Calculated properties

Ti2CuN (space group P63/mmc) by DFT (r2SCAN) => density 5.81 g/cm³, energy above competing phases 111 meV/atom, cohesive energy 5.50 eV/atom, states at Fermi level 0.42 per eV per atom
hexagonal titanium diboride by DFT-PBEsol => phonon-limited resistivity at 300 K along the best direction 5.92 μΩ cm, ratio of the highest to the lowest resistivity by direction 1.26, phonon-limited resistivity at 77 K by Ziman's formula 0.18 μΩ cm, rise of the phonon-limited resistivity with temperature at 300 K 0.56 % per K, Drude lifetime of the electrons at 300 K 58.3 fs, plasma energy in PBEsol 3.63 eV
Na2TiMoO6 (space group R3) by r2SCAN, at 0 K, by one route => spontaneous polarisation 66.9 μC/cm²
RbIn4 (space group I4/mmm) by r2SCAN, for the best-conducting or the mean polarisation (remark: above a zero of ε1 at 1.05 eV that is too damped to count) => energy of the lowest plasmon for the best-conducting or the mean polarisation 10.13 eV
Sr2AlSbO6 (space group Fm-3m) by DFT (r2SCAN) => volume 12 Å³/atom
BaTi2SnO6 (space group R3m) by r2SCAN+rVV10 => density-of-states mass of the electrons 5.31 mₑ, electron mass in the lightest direction 2.03 mₑ, electron mass in the heaviest direction 2.35 mₑ, electrons' distance to the next band at their edge 0.19 eV, density-of-states mass of the holes 7.55 mₑ, hole mass in the lightest direction 0.98 mₑ
InTa(PO4)2 (space group C2/c) by DFT (r2SCAN) => energy of formation -2.4 eV/atom
LiSn3 (space group Cmce) by DFT (r2SCAN) => volume 24 Å³/atom
ScAlCO (space group R-3m) by G0W0 with the Bethe-Salpeter equation (from r2SCAN) => energy of the lowest direct exciton by G0W0 and the Bethe-Salpeter equation 2.66 eV, calculated binding energy of the exciton that the optical gap counts 0.19 eV
Cs2SiH2Cl4 (space group I4/mmm) by hybrid DFT (HSE06) => calculated least direct gap 5.68 eV
β-Na2S2 (space group P63/mmc) by DFT (r2SCAN) => volume 22 Å³/atom; vs measured: Na2S2 (R-3m): volume = 26.23 Å³/atom (diffraction)
B2O3 (boron trioxide) (space group P61) by DFT (r2SCAN) => energy of formation -2.5 eV/atom; vs measured: B2O3 (hexagonal, P3121): formation enthalpy = -1272 kJ/mol
Na2PdC2 (space group P-3m1) by r2SCAN+rVV10 => calculated band gap 1.0 eV; vs measured: smallest direct gap = 2.09 eV (powder, diffuse reflectance)
Li2AlGe (space group Fm-3m) by DFT (r2SCAN) => density 3.12 g/cm³, energy above competing phases 191 meV/atom, cohesive energy 2.82 eV/atom, states at Fermi level 0.19 per eV per atom
BeTiO3 (space group Pmc21) by DFT (r2SCAN) => density 3.07 g/cm³, energy above competing phases 100 meV/atom, cohesive energy 6.49 eV/atom
AgPO3 (silver metaphosphate) (space group P21/c) by DFT (r2SCAN) => calculated band gap 2.7 eV